First-principles data

DFT-PBEsol gives Nb2VO6 (No. 12) a highest spin magnetic moment among all atomic sites of 1.926 Bohr magnetons. r²SCAN+rVV10 predicts that CrPS4 (chromium thiophosphate) (No. 12) has a highest spin magnetic moment among all atomic sites of 2.844 Bohr magnetons. Experiment gives it an ordered moment of 2.8 μB (for Cr, give or take 0.1, at 3 K, by neutron diffraction, on a powder). DFT-PBEsol gives Br substituting for O (site 2 of 3) in Ruddlesden–Popper Sr3V2O7 (I4/mmm) (1 in 28) (remark: doubtful: two programs disagree under PBEsol) a highest spin magnetic moment among all atomic sites of 0.373 Bohr magnetons. r²SCAN+rVV10 gives Mg2IrInO6 (No. 146) (remark: not the ground state) a highest spin magnetic moment among all atomic sites of 0.979 Bohr magnetons. N12 gives MgH6Cu3O6Cl2 (No. 164) a highest spin magnetic moment among all atomic sites of 0.577 Bohr magnetons. DFT (r2SCAN) predicts that CmO (No. 225) (remark: not the ground state) has a highest spin magnetic moment among all atomic sites of 6.313 Bohr magnetons. N12 predicts that HfVSnS6 (No. 8) has a highest spin magnetic moment among all atomic sites of 0.957 Bohr magnetons. hybrid DFT (HSE06) gives the (11-20) surface of PdNiF2 (R-3m) (7.1 Å film) a highest spin magnetic moment among all atomic sites of 1.772 Bohr magnetons. PBEsol+SOC predicts that MgCoCrS4 (No. 74) has a highest spin magnetic moment among all atomic sites of 2.776 Bohr magnetons and a largest magnitude of the atomic orbital moment μ_L of 0.021 Bohr magnetons. hybrid DFT (HSE06) gives a (11-20) film of LiCeCu2P2 (about 8 Å thick, with La for the outermost Ce) a highest spin magnetic moment among all atomic sites of 0.970 Bohr magnetons. hybrid DFT (HSE06) predicts that Ta2Co6B (No. 225) has a highest spin magnetic moment among all atomic sites of 0.955 Bohr magnetons. HSE06+D3(BJ) predicts that a 2D form of VSnS4 (No. 31) (thickness 1 layer) has a highest spin magnetic moment among all atomic sites of 1.222 Bohr magnetons. hybrid DFT (HSE06) gives the (100) surface of TiMnO4 (I-4m2) (3.7 Å film) a highest spin magnetic moment among all atomic sites of 2.491 Bohr magnetons. r²SCAN+rVV10 gives a 2D form of HMnCl3 a highest spin magnetic moment among all atomic sites of 4.544 Bohr magnetons. HSE06+D3(BJ) predicts that Hf3V2Se9Te (No. 156) has a highest spin magnetic moment among all atomic sites of 1.838 Bohr magnetons. DFT (r2SCAN) gives Er2Si2O7 (C2/m) (remark: doubtful: the cell isn't fully relaxed) a highest spin magnetic moment among all atomic sites of 2.921 Bohr magnetons. Experimentally, it has an ordered moment of 6.61 μB (C-type thortveitite, monoclinic, for Er, 0.32 K, neutron powder diffraction). DFT (r2SCAN) predicts that the (001) surface plane of LiCrGe2O6 (No. 15) (10.2 Å slab) has a highest spin magnetic moment among all atomic sites of 2.502 Bohr magnetons. vdW-DF2 predicts that the (001) surface plane of Cs2VF4 (No. 139) (14.6 Å slab) (remark: not the ground state; doubtful: the k-mesh, or the interpolation on it, may be too coarse) has a highest spin magnetic moment among all atomic sites of 2.626 Bohr magnetons. PBEsol+SOC predicts that Ac2CoSnO6 (No. 12) (remark: not the ground state) has a highest spin magnetic moment among all atomic sites of 2.526 Bohr magnetons and a largest magnitude of the atomic orbital moment μ_L of 0.429 Bohr magnetons. hybrid DFT (HSE06) gives a neutral vacancy on the O sublattice (V(O)) (site 3 of 8) in Ag2Te3Mo3O16 (No. 5) (24 atoms per supercell) (remark: doubtful: differences from other cells or methods may come from unequal k-meshes, smearings or other settings) a highest spin magnetic moment among all atomic sites of 0.530 Bohr magnetons. DFT (r2SCAN) gives CrGa2AlO6 (No. 146) a highest spin magnetic moment among all atomic sites of 2.564 Bohr magnetons. HSE03 predicts that the (001) surface of VSiO3 (C2/c) (7.4 Å film) (remark: not the ground state) has a highest spin magnetic moment among all atomic sites of 2.330 Bohr magnetons. hybrid DFT (HSE06) gives CsUCuS3 (No. 63) a highest spin magnetic moment among all atomic sites of 1.868 Bohr magnetons. DFT (r2SCAN) predicts that the (101) surface plane of CdCoOS (No. 129) (10.2 Å slab) has a highest spin magnetic moment among all atomic sites of 2.562 Bohr magnetons.